First-principles data

According to r2SCAN+U, Fe1 O7 Ru1 Y2 [Imma] has a r.m.s. amplitude of vibration of ruthenium parallel to the a axis at 298 K of 0.052 Å, an rms displacement of Ru along the b axis at 298 K of 0.058 Å, a 298 K rms displacement ⟨u_c²⟩^(1/2) of ruthenium atoms of 0.053 Å, a r.m.s. amplitude of vibration of oxygen parallel to the a axis at 298 K of 0.075 Å, an rms displacement of O along the b axis at 298 K of 0.075 Å and a 298 K rms displacement ⟨u_c²⟩^(1/2) of oxygen atoms of 0.074 Å.
At the DFT-r2SCAN level, As1 P1 Si1 Zn1 [I2₁2₁2₁] (calculated at 600 K) shows a frequency below which phonons contribute 50% of κL in 100 nm grains of 66 cm-1 and a frequency below which phonons contribute 90% of κL in 100 nm grains of 144 cm-1.
According to DFT-r2SCAN, Ba2BiF8 [Imm2] has a DOS-weighted average phonon frequency ωav of 202 cm-1, a Debye temperature θD from the average phonon frequency of 387 K, a maximum phonon gap width Δω_max of 29 cm-1, a zero-point energy of 37.5 meV per atom and a specific isochoric heat capacity cv at T = 298 K of 0.392 J/(g K).
At the DFT-r2SCAN level, Ce1 O3 Rb2 [C2/m] (calculated at 300 K) shows a third-order force as a percentage of the second-order force for classical thermal displacements of 18, a 100 × τ_4ph⁻¹/τ_total⁻¹ for heat-carrying modes of 20 and a tunnelling contribution as a percentage of thermal conductivity of 26.
At the DFT-r2SCAN level, ScWN3 [R3c] (remark: without LO-TO splitting) shows an ω_max(Γ) of 961 cm-1.
At the r2SCAN+rVV10 level, Cl9 Cs3 Tl2 [R3̄c] shows a ΔEf of -1.65 eV per atom.
According to r2SCAN+U, Co1 O4 U1 [Imma] has an energy above hull (E_hull) of 10 meV per atom and a D_calc of 8.10 g/cm3.
At the DFT-HSE06 level, MnSiO₃ clinopyroxene shows a high-frequency dielectric constant of 3.02, a RI of 1.74, an optical anisotropy Δn of 0.032, a reflectance R (hν < Eg) of 0.073 and an electronic polarizability of 5.53 Å³ per formula unit. As measured, MnSiO3 (rhodonite, P-1) has a refractive index of 1.733 (at 589 nm) and a size of the birefringence of 0.01.
At the r2SCAN+rVV10 level, Ge2 Sb1 Se3 [P2₁/m] (calculated at 600 K) shows a frequency below which phonons contribute 50% of κL in 100 nm grains of 42 cm-1 and a frequency below which phonons contribute 90% of κL in 100 nm grains of 96 cm-1.
At the DFT-r2SCAN level, Mg1 O6 Sb2 [P4₂/mnm] shows an energy above hull (E_hull) of 0.0 meV per atom, an E_coh of 4.60 eV per atom, a D_calc of 5.99 g/cm3 and a DFT+SOC formation energy of -1.945 eV per atom. As measured, it has a density of 5.7 g/cm³ (bystromite, natural mineral) and a formation enthalpy of -1743 kJ/mol, or -2.007 eV/atom (bystromite (tetragonal), powder, 298.15 K, high-temperature oxide melt solution calorimetry).
According to r2SCAN and r2SCAN+rVV10, Ge2SeS3 [Cm] (remark: signs depend on the cell's orientation) has a r11^el of -0.49 pm/V, a r23^el of -0.27 pm/V, a r33^el of -0.06 pm/V, a r42^el of -0.40 pm/V, a r53^el of -0.21 pm/V and a r51^el of -0.06 pm/V.
According to DFT-r2SCAN, Ag2 Cd1 S4 Si1 [I4̄2m] (remark: signs depend on the cell's orientation) has a piezoelectric stress coefficient e14 of -0.33 C/m2 and a piezoelectric stress coefficient e36 of -0.27 C/m2.
According to DFT-r2SCAN, Mg3 Nb2 O8 [C2/m] has a specific isochoric heat capacity cv at T = 298 K of 0.616 J/(g K).
According to r2SCAN+rVV10 and r2SCAN, ordered MgTe₀.₈S₀.₂ [I4̄m2] (remark: signs depend on the cell's orientation) has a piezoelectric strain tensor component d15 of -9.3 pC/N and a piezoelectric strain tensor component d31 of -5.4 pC/N.
At the DFT-r2SCAN level, FeSi-type RuSi [P2₁3] (calculated at 300 K) shows a median free path of the heat carriers of 69 nm, a median vg of heat-carrying phonons of 3.6 km s⁻¹ and a thermal-conductivity-weighted median phonon lifetime of 16 ps.
According to r2SCAN+rVV10, Tl3AsSe3 [R3m] has a Tl phonon band center of 43 cm-1, an As phonon band center of 167 cm-1 and a Se phonon band center of 111 cm-1.